Simulation summary

Task: estimate the LDA result for 19H-SiC (space group P3m1) (+4.5% uniaxial strain along [0001], other dimensions held).
Answer: calculated smallest direct gap 3.052 eV
As measured, unstrained SiC (cubic, F-43m) has a smallest direct gap of 6.0 eV (300 K).

Task: estimate the HSE06@PBE result for InAlP2 (space group P3m1).
Answer: calculated smallest direct gap 2.392 eV
Experiment gives Al0.5In0.5P (alloy, F-43m) a smallest direct gap of 2.69 eV (film, 5 K).

Q: What does r2SCAN give for HfTi5C3N3 (space group Cm)?
A: The formation energy is -1.54 eV per atom.

Q: What does PBEsol give for Hf3ZrO8 (space group P-42m) ((001)-plane biaxial strain: +1%, cell clamped out of plane)?
A: The energy relative to the unstrained cell is 3.863 meV/atom and the mean in-plane stress, positive in tension is 6.086 GPa.

Task: estimate the PET-OMat-S (machine-learned potential) result for LaHfN2 (space group P4/mmm).
Answer: volume 15.0 Å³ per atom

Task: estimate the PBEsol result for CoPdSn4 (space group P4/mmm).
Answer: lowest optical phonon at the zone centre (negative if imaginary) 75.59 cm⁻¹

Task: estimate the PBEsol result for TiTaNb2Ru4 (space group Amm2) (at 2 GPa).
Answer: volume 15.0 Å³ per atom

Task: estimate the PBE result for TiWN2 (space group R-3m).
Answer: density of states within about 0.2 eV of the Fermi level 0.515 states/eV per atom and mean Fermi velocity 6.112 10⁵ m/s

Q: What does PET-OMAD-S (machine-learned potential) give for BeZn3S3Se (space group R3m)?
A: The volume is 18.7 Å³ per atom.

Q: What does PBEsol give for CuAu-ordered Ga2AsSb?
A: The bulk modulus is 59 GPa.

Task: estimate the PBEsol result for NaLi2CuO2 (space group I4mm) ((001) biaxial strain, ε = +1.5%).
Answer: lattice constant a 3.670 Å, lattice constant c 10.51 Å, density 3.107 g/cm³, mean distance to the nearest neighbour 1.932 Å, shortest distance from Cu to its first shell of neighbours 1.787 Å and longest distance from Cu to its first shell of neighbours 1.810 Å

Task: estimate the PET-OMat-S (machine-learned potential) result for HfTiN2 (space group P4/mmm) ((100) biaxial strain, ε = -1%).
Answer: energy relative to the unstrained cell 3.180 meV/atom and mean in-plane stress, positive in tension -4.817 GPa

Task: estimate the LDA result for Na2Hf2O5 (space group P4/mmm).
Answer: calculated smallest direct gap 2.371 eV

Task: estimate the PBE+U result for Na6VMn2F18 (space group P-3m1).
Answer: lattice constant a 9.646 Å and lattice constant c 4.639 Å

Q: What does PBEsol give for tetragonal CsPb2Cl5 (space group I4/mcm) (pressurized to 1 GPa)?
A: The volume is 28.0 Å³ per atom.
Experimentally, CsPb2Cl5 (I4/mcm) at ambient pressure has a volume of 30.19 Å³/atom (223 K, diffraction).

Task: estimate the LDA result for Al3NSb2 (space group P3m1).
Answer: calculated band gap 0.00 eV

Q: What does PBEsol give for Pt5NiGe2Si2 (space group Cm) ((001)-plane biaxial strain: -3%, cell clamped out of plane) (remark: doubtful: it includes the strain energy of another functional's geometry)?
A: The energy relative to the unstrained cell is 68.13 meV/atom.

Q: What does PBE give for ZrSi5N8 (space group I-4) (uniaxial [100] strain of +0.8%)?
A: The lattice constant c is 6.657 Å, the density is 3.813 g/cm³, the mean distance to the nearest neighbour is 1.766 Å, the shortest distance from N to its first shell of neighbours is 1.710 Å, the longest distance from N to its first shell of neighbours is 1.827 Å and the mean transverse strain is -0.549 %.

Q: What does PBE+U give for CaAgCrF6 (space group P-31c)?
A: The lattice constant a is 5.689 Å and the lattice constant c is 9.503 Å.

Task: estimate the PBEsol result for Sr2HfSnO6 (space group P4/mcc).
Answer: electron effective mass 0.45 electron masses

Q: What does PET-OMAD-S (machine-learned potential) give for AuCdSn2 (space group P-6m2) (ordered P-6m2 structure with 25% unlike-atom pairs)?
A: The energy relative to the P-6m2 order with 50% unlike pairs is 12.30 meV/atom.

Q: What does MACE-MPA-0 (machine-learned potential) give for NbMoN2 (space group P63/mmc) (+0.8% uniaxial strain along [0001])?
A: The energy relative to the unstrained cell is 1.575 meV/atom and the uniaxial stress, positive in tension is 6.103 GPa.

Task: estimate the MS2 result for PbSiC2 (space group I-42d).
Answer: calculated smallest direct gap 1.627 eV

Task: estimate the PBE result for Cd2In3GaO8 (space group R-3m) (+1.6% biaxial strain in the (0001) plane, other dimensions held).
Answer: mean in-plane stress, positive in tension 4.683 GPa